DFT results

triclinic C10H14O4Pt (space group P-1, triclinic), -2.4% biaxial strain in the (001) plane, other dimensions held by r2SCAN+rVV10 (remark: doubtful) → hole effective mass (harmonic mean over directions) 1.852 m_0
CrPt4Ni3 (space group I4/mmm), -1.2% uniaxial strain along [001] by DFT (r2SCAN) (remark: doubtful) → mL (most magnetic element) 0.013 μ_B, energy relative to the unstrained structure 1.212 meV atom⁻¹, applied uniaxial stress (σ > 0 for tension) -2.350 GPa
Mg3TeSe2 (space group Immm), -1% biaxial strain in the (010) plane by DFT (r2SCAN) → average volume per atom 22.1 Å3/atom
tetragonal Ti2Co2Ag (space group P4/mbm, tetragonal), on the lattice of Hf2Co2Ag by DFT (PBEsol) → bulk modulus K 76 GPa
tetragonal NaGaS2 (space group I-42d, tetragonal) by DFT (PBEsol) → density 2.895 g cm⁻³, average distance from each atom to its closest neighbor 2.399 Å, lattice parameter a 6.333 Å, mean bond length between the Na site and its 4 nearest neighbours 2.770 Å
cubic ordered Hf0.5Zr0.5Mn2 (space group F-43m, cubic), spins tetrahedral by WC → net magnetic moment μ 0.00 μ_B/atom
triclinic Sc4AsTeSe3 (space group P-1, triclinic), P-1 order with 44% unlike pairs by DFT (r2SCAN) → electronic density of states near the Fermi level (within about 0.4 eV) 0.356 states/eV per atom, ΔE vs. Cm order -8.424 meV atom⁻¹
orthorhombic ordered In0.8Al0.2P0.8Sb0.2 (space group Imm2, orthorhombic), at 2 GPa by HSEsol → strong-absorption onset (α = 10 μm⁻¹) 2.572 eV, power reflection coefficient at 589 nm 30.57 %, refractive index n (λ = 589 nm) 3.455, refractive index n (λ = 193 nm) 1.422, extinction coefficient k at 193 nm 2.650
tetragonal lanthanum strontium aluminate (space group I4mm, tetragonal) by hybrid DFT (HSE06) → calculated VBM–CBM gap 4.58 eV
Pb3HgSSe3 (space group Cm) by DFT (PBEsol) (remark: without LO-TO splitting) → maximum zone-center phonon frequency (no LO-TO splitting) 237 1/cm
monoclinic Fe3Te4 (space group C2/m, monoclinic) by PET-OMat-S (machine-learned potential) (remark: not the ground state) → heat of formation -0.03 eV atom⁻¹
trigonal PbCdS2 (space group P3m1, trigonal), on the lattice of PbCdSe2 by DFT (r2SCAN) (remark: doubtful: a control may not isolate what it is meant to, or may not be quite as described) → hole effective mass (harmonic mean over directions) 0.910 m_0
monoclinic C11H7N (space group P21, monoclinic) by r2SCAN+D4 (remark: doubtful: the cell isn't fully relaxed) → CBM effective mass 3.06 m_0
MnB4 (space group Pnnm), +2% biaxial strain in the (100) plane by MS0 → net magnetic moment μ 0.13 μ_B/atom
hexagonal TaAl2 (space group P6422, hexagonal) by RPA@r2SCAN → heat of formation -0.08 eV atom⁻¹
CrSi (space group P213), +1.5% biaxial strain in the (111) plane by DFT (r2SCAN) → lattice parameter a 4.588 Å, density 5.510 g cm⁻³, average distance from each atom to its closest neighbor 2.297 Å, minimum distance from Cr to its nearest neighbors 2.275 Å, longest Cr–neighbour distance in the first coordination sphere 2.866 Å, ε⊥ (normal to the (111) plane) -1.020 %; vs experiment: unstrained CrSi (P213): density 5.43 g/cm³ (pycnometry); unstrained CrSi (cubic B20, P213): a = 4.629 Å (X-ray diffraction)
monoclinic ordered In0.5Al0.5P0.5As0.5 (space group Cm, monoclinic) by DFT (PBEsol) → calculated minimum direct band gap 1.046 eV
trigonal Al4Pb (space group P-3m1, trigonal) by DFT (PBEsol) → average volume per atom 19.9 Å3/atom
orthorhombic zinc silicon diphosphide (space group Pna21, orthorhombic), +1.5% uniaxial strain along [100] by DFT (r2SCAN) → median of the optical transition energies 4.814 eV, energy relative to the unstrained structure 1.977 meV atom⁻¹, applied uniaxial stress (σ > 0 for tension) 2.329 GPa
orthorhombic C14H9I (space group Pnma, orthorhombic), at 6 GPa by r2SCAN+D4+SOC → calculated VBM–CBM gap 2.24 eV
monoclinic Ir3Se2Te4 (space group C2/m, monoclinic), -1.5% uniaxial strain along [100] by DFT (r2SCAN) → average volume per atom 22.5 Å3/atom
triclinic Au5InS4 (space group P-1, triclinic) by DFT (r2SCAN) (remark: doubtful: it includes the strain energy of another functional's geometry) → heat of formation -0.16 eV atom⁻¹
tetragonal Hf2ZrSiSe8 (space group P-42m, tetragonal) by SevenNet-0 (machine-learned potential) → single-crystal elastic constant C44 16.68 GPa, VRH Poisson's ratio 0.403, longitudinal acoustic velocity (polycrystalline average) 4.158 km s⁻¹, polycrystalline transverse sound velocity 1.676 km s⁻¹, θD from elastic constants 198.8 K
tetragonal TaPd2Cu (space group I4/mmm, tetragonal) by SCAN+rVV10 → electronic density of states near the Fermi level (within about 0.2 eV) 0.445 states/eV per atom, mean Fermi speed 2.776 10⁵ m/s